Compound; Space group; Case; Method; Remark; Result; experiment
GaAl5N6(10-10); P31m, No. 157; film 9.4 angstroms in thickness; DFT (LDA); -; VBM depth below vacuum 6.1 eV; -
wurtzite InAs(10-10); -; film 7.4 angstroms in thickness; HSE06+D3(BJ); -; calculated bandgap energy 1.5 eV; InAs (wurtzite, P63mc): band gap 0.48 eV (nanostructure, 10 K, polarized photocurrent spectroscopy)
Mg2Zn3SeTe4; Cm, No. 8; neutral V_Mg (next to 4 Te), 30-atom supercell; DFT-PBE; doubtful; "net magnetic moment of the simulation cell (spin only) 0.240 μB; max. atomic spin moment ms 0.050 μB"; -
ordered Hf0.5Zr0.5O2; P21/c, No. 14; -; HSE06@PBE; -; calculated bandgap energy 5.7 eV; -
AuCu2(11-20); P-3m1, No. 164; film 6.8 angstroms in thickness; PET-OMat-S (machine-learned potential); -; surface energy σ 1.2 J/m2; -
cubic perovskite CaTiO3; -; -; DFT-PBE; -; K0 177 GPa; CaTiO3 (perovskite, Pnma): bulk modulus 177 GPa (adiabatic aggregate value)
MnZnSe2(11-20); P3m1, No. 156; film 8.1 angstroms in thickness; DFT-PBE; -; VBM depth below vacuum 5.0 eV; -
ordered Sc0.5In0.5N; R-3m, No. 166; -; DFT-PBEsol; -; minimum optical phonon frequency ω_min at the Γ point (imaginary modes negative) 103.6 cm-1; -
ordered In0.5Ga0.5As; Pmc21, No. 26; -; revPBE; doubtful: it includes the strain energy of another functional's geometry; formation enthalpy -0.3 eV/atom; -
Ag10NiPdSn4; Fmm2; -; DFT-r2SCAN; -; "density of states N(E) averaged over approximately EF ± 0.4 eV 0.331 states/eV per atom; alloy formation enthalpy from the Pmm2 parent compounds Ag5NiSn2 and Ag5PdSn2 -0.172 meV/atom"; -
Hg4S2SeTe(0 1 0); Cm, No. 8; film 8.6 angstroms in thickness; DFT (LDA); -; VBM depth below vacuum 5.4 eV; -
SrCaGaTaO6; I-4, No. 82; -; SevenNet-0 (machine-learned potential); doubtful: the cell and its end members may not have kept one structure; alloy formation enthalpy from the I4/m parent compounds Sr2GaTaO6 and Ca2GaTaO6 4.749 meV/atom; -
FeGeSi(0 1 0); Ima2, No. 46; film 11.4 angstroms in thickness; DFT-PBEsol; -; work function 4.9 eV; -
HfSiC2(11-20); P3m1, No. 156; film 6.6 angstroms in thickness; DFT-PBE; -; conduction band minimum below the vacuum level 2.8 eV; -
NbAu3; Fm-3m; -; MACE-MPA-0 (machine-learned potential); doubtful: the cell and its end members may not have kept one structure; mixing energy relative to Nb and Au in the Im-3m structure -19.87 meV/atom; -
monoclinic Nb6C5(1 1 0); C2/m, No. 12; film 13.5 angstroms in thickness; BLYP; -; work function 2.6 eV; -